AlGaN₂ (Cm) / DFT-PBEsol / a-axis length: 11.55 Å / b-axis length: 3.147 Å / c: 7.457 Å / mass per unit volume: 4.745 g cm⁻³ / average nearest-neighbor distance ⟨dNN⟩: 1.905 Å / interaxial angle β in the conventional cell: 105.0 °
beta-tin Si (I41/amd), -1% biaxial strain in the (001) plane / DFT-PBEsol / a-axis length: 4.721 Å / c: 2.659 Å / mass per unit volume: 3.147 g cm⁻³ / average nearest-neighbor distance ⟨dNN⟩: 2.452 Å / distance from silicon to the closest atom in its first coordination shell: 2.452 Å / largest Si–ligand distance in the first coordination shell: 2.659 Å; vs lab value: unstrained Si (Fd-3m): density 2.33 g/cm³ (bulk)
C₆Si₅Sn (Cm) / DFT-PBEsol / a-axis length: 16.45 Å / b-axis length: 3.158 Å / c: 5.480 Å / mass per unit volume: 4.098 g cm⁻³ / average nearest-neighbor distance ⟨dNN⟩: 1.896 Å / interaxial angle β in the conventional cell: 109.5 °
Ta3Ti5Si8 (Pmm2) / DFT-PBE / a-axis length: 3.582 Å / b-axis length: 7.568 Å / c: 8.937 Å / mass per unit volume: 6.902 g cm⁻³ / average nearest-neighbor distance ⟨dNN⟩: 2.604 Å
Cd2SeTe (P3m1), at 8 GPa / DFT (LDA) / a-axis length: 4.216 Å / c: 6.959 Å / mass per unit volume: 6.687 g cm⁻³ / average nearest-neighbor distance ⟨dNN⟩: 2.553 Å / distance from tellurium to the closest atom in its first coordination shell: 2.651 Å / largest Te–ligand distance in the first coordination shell: 2.674 Å
N₇Sc₆Y (C2/m), +1% equibiaxial strain in (010) / DFT-PBEsol / a-axis length: 14.12 Å / b-axis length: 3.189 Å / c: 7.933 Å / mass per unit volume: 4.582 g cm⁻³ / average nearest-neighbor distance ⟨dNN⟩: 2.232 Å / distance from yttrium to the closest atom in its first coordination shell: 2.342 Å
C₂GeRe₄SiY₂ (Amm2), under an applied pressure of 6 GPa / DFT (r2SCAN) / a-axis length: 7.291 Å / b-axis length: 3.917 Å / c: 10.79 Å / mass per unit volume: 11.29 g cm⁻³ / average nearest-neighbor distance ⟨dNN⟩: 2.191 Å / distance from carbon to the closest atom in its first coordination shell: 1.922 Å
CoFe₄ (Fmmm), uniaxial [100] strain of +3% / DFT-PBEsol / a-axis length: 2.873 Å / b-axis length: 3.915 Å / c: 19.56 Å / mass per unit volume: 8.525 g cm⁻³ / average nearest-neighbor distance ⟨dNN⟩: 2.422 Å / distance from cobalt to the closest atom in its first coordination shell: 2.418 Å
AsHgInS₃ (Cc), +0.75% equibiaxial strain in (001) / DFT-PBE / a-axis length: 7.109 Å / b-axis length: 11.82 Å / c: 8.164 Å / mass per unit volume: 5.052 g cm⁻³ / average nearest-neighbor distance ⟨dNN⟩: 2.433 Å / distance from arsenic to the closest atom in its first coordination shell: 2.267 Å
PtTe₂ (P3̄m1) / PBE+D3(BJ) / a-axis length: 4.050 Å / c: 5.101 Å / mass per unit volume: 10.32 g cm⁻³ / average nearest-neighbor distance ⟨dNN⟩: 2.704 Å / distance from tellurium to the closest atom in its first coordination shell: 2.704 Å / largest Te–ligand distance in the first coordination shell: 2.704 Å; vs lab value: a = 4.01, c = 5.2 Å (CdI2 type (C6)), density 9.8 g/cm³ (CdI2 type, single crystal, slightly Pt-deficient, trace S, hydrostatic weighing)
CdPbSe₂ (P3m1) / rev-vdW-DF2 / a-axis length: 4.179 Å / c: 15.07 Å / mass per unit volume: 6.960 g cm⁻³ / average nearest-neighbor distance ⟨dNN⟩: 2.776 Å
MoSeTe₃V (P3m1) / rev-vdW-DF2 / a-axis length: 3.496 Å / c: 13.58 Å / mass per unit volume: 7.030 g cm⁻³ / average nearest-neighbor distance ⟨dNN⟩: 2.648 Å
farringtonite Mg3P2O8 (P21/c) / DFT-PBE / a-axis length: 5.117 Å / b-axis length: 8.322 Å / c: 8.941 Å / mass per unit volume: 2.661 g cm⁻³ / average nearest-neighbor distance ⟨dNN⟩: 1.655 Å / interaxial angle β in the conventional cell: 120.5 °; vs lab value: a = 5.077, b = 8.231, c = 8.833 Å (monoclinic alpha phase, powder XRD, on the paper's own axes), density 2.76 g/cm³ (farringtonite, calculated from X-ray cell)
Fe₇Ge₄ (P6̄m2), +1% equibiaxial strain in (112̄0) / DFT-PBE / a-axis length: 4.086 Å / c: 10.04 Å / mass per unit volume: 7.863 g cm⁻³ / average nearest-neighbor distance ⟨dNN⟩: 2.400 Å / distance from germanium to the closest atom in its first coordination shell: 2.342 Å / largest Ge–ligand distance in the first coordination shell: 2.715 Å
AlILiP (P6₃mc), +2% equibiaxial strain in (0001) / DFT-PBEsol / a-axis length: 4.336 Å / c: 13.08 Å / mass per unit volume: 2.991 g cm⁻³ / average nearest-neighbor distance ⟨dNN⟩: 2.440 Å / distance from lithium to the closest atom in its first coordination shell: 2.508 Å / largest Li–ligand distance in the first coordination shell: 2.508 Å
HfZr3O8 (P-4m2) / DFT (r2SCAN) / a-axis length: 3.592 Å / c: 10.43 Å / mass per unit volume: 7.160 g cm⁻³ / average nearest-neighbor distance ⟨dNN⟩: 2.070 Å / distance from zirconium to the closest atom in its first coordination shell: 2.073 Å / largest Zr–ligand distance in the first coordination shell: 2.074 Å